Simulation summary

Sc2NiAl (P4/mmm, no. 123) (on the lattice of Sc2NiIn) was studied in DFT (r2SCAN) (remark: doubtful), where its mean Fermi velocity ⟨v_F⟩ equals 4.693 10⁵ m/s.

Within PET-MAD-S 1.6 (machine-learned potential), BaCaMg2Au4Sn2 (C222) is found to have a compression modulus of 65 GPa.

Zn3SSeTe (Cm) was studied in Stillinger-Weber (force field), where its mean atomic volume equals 23.8 A^3/atom.

Within DFT-PBEsol, CsAgAlF6 (C2, no. 5) is found to have a mean atomic volume of 18.4 A^3/atom. When CsAgAlF6 (Pnma) is measured, the volume is 15.37 Å³/atom (diffraction).

NaCuS (P-6m2, no. 187) was studied in DFT (r2SCAN), where its calculated min. direct gap equals 0.708 eV.

LuInSe2 (R3m) (+1% biaxial strain in the (0001) plane) was studied in DFT (r2SCAN), where its mean atomic volume equals 28.0 A^3/atom.

Within BLYP+U, CuInC4N4 (P-43m) is found to have a calculated min. direct gap of 4.098 eV.

Within r²SCAN+SOC, ZrCuPdAl (F-43m, no. 216) is found to have a formation energy of -0.63 eV per atom.

Within RPA@r²SCAN, Li2GaAlO4 (I-4) is found to have a formation energy of -2.63 eV per atom.

Within LDA+U, PdO2 (P-3m1, no. 164) is found to have a m_h* (harmonic average over directions) of 4.569 m_e.

Cd3Zn3SeTe5 (P3m1) (+3% uniaxial strain along [0001], other dimensions held) was studied in DFT (r2SCAN), where its lowest zone-center optical phonon frequency (negative if imaginary) equals 21.57 cm-1.

Within DFT-PBEsol, Mg3AgCu2 (P-3m1) (remark: without LO-TO splitting) is found to have an ω_max(Γ) of 279 cm-1.

ZrAu2Zn (P4/mmm, no. 123) was studied in DFT (LDA), where its DOS near E_F (about ±0.2 eV) equals 0.586 states/eV per atom and its mean Fermi velocity ⟨v_F⟩ equals 6.320 10⁵ m/s.

TaW3 (Immm) (+2% biaxial strain in the (001) plane, other dimensions held) was studied in hybrid DFT (HSE06) (remark: without LO-TO splitting), where its ω_max(Γ) equals 204 cm-1.

Ta2NbMo3 (R-3m, no. 166) was studied in HSEsol+SOC, where its calculated band gap E_g equals 0.00 eV.

Within hybrid DFT (HSE06), SnPbGe2Si2 (P-1, no. 2) is found to have a mean atomic volume of 26.1 A^3/atom.

Within rVV10, CaAsS3 (R-3, no. 148) is found to have an electron effective mass m* of 0.88 m_e.

BaYAgS3 (Cmcm, no. 63) was studied in DFT (r2SCAN), where its calculated band gap E_g equals 1.99 eV.

Within DFT (r2SCAN), MnRh (Pm-3m, no. 221) (remark: not the ground state) is found to have a DOS near E_F (about ±0.4 eV) of 0.913 states/eV per atom and a highest spin magnetic moment among all atomic sites of 4.012 Bohr magnetons. When MnRh (tetragonal CuAu (L1_0) type, P4/mmm) is measured, the ordered moment is 2.3 μB (for Mn, 77 K, neutron diffraction).

Within DFT (r2SCAN), Fr2ZnCdI6 (P-3m1) is found to have a formation energy of -1.25 eV per atom.

SnSi2Ge2 (Cm, no. 8) (at 1 GPa) was studied in mBJ, where its calculated band gap E_g equals 0.77 eV.

Within DFT (LDA), AgIn2 (Fm-3m, no. 225) is found to have a lowest zone-center optical phonon frequency (negative if imaginary) of 111.9 cm-1.

Y4AsP2Se (P2/m, no. 10) was studied in hybrid DFT (HSE06), where its lowest zone-center optical phonon frequency (negative if imaginary) equals 103.3 cm-1.

Within optB88-vdW, MgRuGa (Pmmm) (+2.4% biaxial strain in the (100) plane) is found to have a calculated band gap E_g of 0.00 eV.